Computed values

Q: What does r²SCAN+rVV10 give for BaSc4Ru2Sn (Cmcm)?
A: The E_surf for the lowest-energy termination of the most easily formed face is 0.33 J m-2 and the work function Φ for the most stable facet and termination is 2.10 eV.

Task: estimate the r2SCAN result for In2Mo5O10 (P-1).
Answer: bulk modulus K 174 GPa

Task: estimate the r2SCAN result for Ba3PON3 (P213).
Answer: ΔEf -1.46 eV atom⁻¹

Task: estimate the r2SCAN result for AgCuIn2Se4 (I-4).
Answer: G 18 GPa and Young's modulus E 49 GPa

Q: What does r²SCAN+rVV10 give for Ba3Sc8In3S16 (No. 166)?
A: The total magnetic moment per atom is 0.00 μB per atom.

Q: What does r²SCAN+rVV10 give for HgSn7S8 (No. 26)?
A: The ΔEf is -0.45 eV atom⁻¹.

Q: What does r2SCAN give for the (100) face of Ca2B2S5 (No. 15)?
A: The surface formation energy is 0.36 J m-2.

Q: What does r2SCAN give for MgSn(BO3)2 (No. 148)?
A: The G is 91 GPa and the Young's modulus E is 228 GPa.

Q: What does r²SCAN+U give for Ra2Fe2GeO7 (P21)?
A: The maximum on-site magnetic moment is 3.75 Bohr magnetons, the magnetization is 0.00 T and the energy advantage of parallel spin alignment over the best alternative arrangement is -128 meV per magnetic atom.

Task: estimate the r2SCAN result for Dy3Ni6Al2 (No. 229) (remark: 4f moments left out).
Answer: total magnetic moment per atom 0.00 μB per atom

Task: estimate the GW (G0W0@HSE06) result for Zn5SbO7F (Cm) (start: HSE06).
Answer: calculated band-gap energy 4.10 eV

Task: estimate the r2SCAN result for Ta7N9 (No. 12).
Answer: bulk modulus K 310 GPa

Task: estimate the r2SCAN result for Ba8O(O2)7 (C2/m).
Answer: cell volume per atom 17.2 A^3/atom

Task: estimate the r²SCAN+rVV10 result for Pt2Te3S (P63mc).
Answer: bulk modulus K 50 GPa

Q: What does G0W0@r²SCAN (with r²SCAN's spin-orbit coupling added) give for CaPbCdF6 (P4/nmm)?
A: The calculated G0W0+SOC direct band gap is 6.05 eV and the calculated energy difference between the lowest direct and fundamental quasiparticle gaps (G₀W₀ including spin–orbit coupling) is 0.33 eV.

Q: What does HSE06 give for CaLuGaO4 (No. 62)?
A: The total magnetic moment per atom is 0.00 μB per atom.

Task: estimate the r2SCAN result for ScTiCN (No. 123).
Answer: cell volume per atom 10.8 A^3/atom

Task: estimate the r²SCAN+U result for AlIrV2O8 (No. 12).
Answer: calculated band-gap energy 1.55 eV

Task: estimate the r²SCAN+rVV10 result for PtTe4 (No. 12).
Answer: cell volume per atom 26.6 A^3/atom

Q: What does r2SCAN give for YRuSi2 (Cmcm)?
A: The ΔEf is -0.86 eV atom⁻¹.

Q: What does r2SCAN give for Ni3Ga3Al (Ia-3d)?
A: The bulk modulus K is 156 GPa.

Q: What does r2SCAN give for MgB2C (No. 63)?
A: The calculated band-gap energy is 0.00 eV.

Task: estimate the an independent-particle absorption spectrum (r²SCAN, shifted to HSE06's gap) result for CaCdBe(SO4)F4 (No. 119) (gap: HSE06, wavelength: 589, thickness: 500).
Answer: calculated absorption onset offset E_onset − Eg 1.14 eV, refractive index n (λ = 589 nm) 1.56 and birefringence at a wavelength of 589 nm 0.044

Q: What does an estimate of Ce³⁺'s light (r²SCAN+U ΔSCF and a learned potential's force constants, scaled to measurement) give for Ba2In2Si3O10S (No. 29)?
A: The estimated Ce³⁺ 5d–4f photoluminescence (PL) energy is 3.58 eV.

Q: What does r2SCAN give for Th4Ni3Ge (No. 25)?
A: The calculated band-gap energy is 0.00 eV.

Task: estimate the r2SCAN result for Sc2HfGeSe6 (No. 12).
Answer: cell volume per atom 25.0 A^3/atom

Task: estimate the r²SCAN+rVV10 result for the (101) surface of Pt2ZnAl (P4/mmm).
Answer: surface formation energy 1.80 J m-2

Experimentally, GaAlO3 (alloy, R-3c) has a band gap of 6.45 eV (film, XPS energy-loss onset).
Task: estimate the HSE06 result for GaAlO3 (No. 12).
Answer: calculated minimum direct band gap 5.25 eV

Q: What does r2SCAN give for the (021) surface of YSn2Ge (Cmcm)?
A: The surface formation energy is 0.71 J m-2.

Task: estimate the r2SCAN result for Re5RuN2 (P2/m).
Answer: ΔEf -0.06 eV atom⁻¹

Task: estimate the an optimally tuned hybrid with spin-orbit coupling result for CdIn2SiP4 (No. 82).
Answer: calculated band-gap energy 1.70 eV

Task: estimate the r2SCAN result for Mn2Co3IrSi2 (No. 224).
Answer: calculated band-gap energy 0.00 eV